We ran B3PW91 on Hf2SnSe6 (space group C2/m) (shear strain of +5.4% between the [010] and [100] directions) and found that its computed energy gap is 1.20 eV.
When dinickel boride (space group I4/mcm) (shear strain of +4.5% between the [001] and [100] directions) is calculated with GGA-PBEsol, the computed energy gap is 0.00 eV. As measured, unstrained Ni2B (I4/mcm) has a band gap of 0 eV (metallic, no gap).
When elemental nitrogen (space group P-1) (+1.5% uniaxial deformation along [010]) is calculated with r2SCANh, the computed energy gap is 8.41 eV. Experimentally, N2 (Pa-3) has an optical gap of 8.5 eV (film, 6 K, VUV absorption).
We ran HSE on ferric orthophosphate (space group C2) and found that its computed energy gap is 4.33 eV.
We ran vdW-DF3-opt2 on ScPtNiGa (space group P63mc) and found that its computed energy gap is 0.00 eV.
We ran SCAN on BaRuO4 (space group I41/amd) (cell parameters taken from CaRuO4) and found that its computed energy gap is 0.00 eV.
We ran HSE on Ni2Mo2Si3Ge (space group P4mm) and found that its computed energy gap is 0.00 eV.
We ran LAK on VW2Si6 (space group Immm) and found that its computed energy gap is 0.00 eV.
We ran HSE on La4CoBiSb (space group Amm2) (+3% [100] uniaxial strain, lateral dimensions fixed) and found that its computed energy gap is 0.00 eV.
When Pd9AgBi2 (space group P4/mmm) (2 GPa) is calculated with HSE, the computed energy gap is 0.00 eV.
When Cu2Ga2SeTe3 (space group Amm2) is calculated with HSE, the computed energy gap is 0.00 eV.
When Ca5MgIr2O12 (space group P1) is calculated with r²SCAN, the computed energy gap is 0.66 eV.
When SrMgSn2Se4 (space group Cmmm) ((100) biaxial strain, ε = -1.5%) is calculated with GGA-PBEsol, the computed energy gap is 0.00 eV.
We ran GLLB-SC on thallous nitrite (space group P3121) ((0001) biaxial strain, ε = +2.4%) and found that its computed energy gap is 3.61 eV.
We ran HSE on Pb5ZnSe6 (space group C2/m) (+1% uniaxial deformation along [001]) and found that its computed energy gap is 1.10 eV.
When WPt3S8 (space group C2/m) is calculated with GFN1-xTB (tight binding), the computed energy gap is 0.00 eV.
When C5H5N3O (space group P-1) is calculated with revPBE0, the computed energy gap is 4.55 eV.
When MnFe2PdPt2 (space group P4mm) is calculated with HSE (remark: not the ground state; doubtful: the cell isn't fully relaxed), the computed energy gap is 0.00 eV.
We ran r²SCAN on Ga4AlSb5 (space group Cm) ((11-20) biaxial strain, ε = -1.6%) and found that its computed energy gap is 0.52 eV. In experiments on Al0.2Ga0.8Sb (alloy, F-43m), the band gap is 0.94 eV (300 K, cast ingot, p-type 8.6e17 to 2.8e18 cm-3, optical).
We ran PBEsol+SOC on FeIr3 (space group Pm-3m) ((111) biaxial strain, ε = +2.25%) and found that its computed energy gap is 0.00 eV.
When UAsTe (space group P4/nmm) is calculated with r2SCAN+SOC, the computed energy gap is 0.00 eV. Experiment gives UAsTe (UGeTe type, I4/mmm) a band gap of 0 eV (metallic, no gap).
When Mn3Fe3PtCo (space group P4mm) ((001) in-plane biaxial strain of +1.5%, no out-of-plane cell relaxation) is calculated with BEEF-vdW (remark: doubtful), the computed energy gap is 0.00 eV.
When Ba2Mg6Si2Ge (space group Cm) is calculated with HSE, the computed energy gap is 0.00 eV.
We ran HSE06+D3(BJ) on Sn2Ta2SSe7 (space group P3m1) ((0001) biaxial strain, ε = -0.8%) and found that its computed energy gap is 0.00 eV.
We ran HSE on zinc metagermanate (space group R32) and found that its computed energy gap is 3.69 eV.
We ran rVV10 on TlCrO2Cl2 (space group Pmm2) (spins alternating (100) planes) and found that its computed energy gap is 0.30 eV.
We ran HSE on TaCoIrNi (space group Pmmm) and found that its computed energy gap is 0.00 eV.
We ran HSEsol on Ti5Co2 (space group C2/c) (at 15 GPa) and found that its computed energy gap is 0.00 eV.
We ran GGA-PBEsol on Y3AsS3 (space group Cm) (cell parameters taken from In3AsS3) and found that its computed energy gap is 1.37 eV.
When Hf6VSb2 (space group P-62m) is calculated with HSE, the computed energy gap is 0.00 eV.
When Cu4Hg2SnGeO8 (space group Amm2) is calculated with r²SCAN, the computed energy gap is 0.00 eV.
We ran CAM-B3LYP+SOC on SrMgCr2O8 (space group I-4m2) and found that its computed energy gap is 6.99 eV.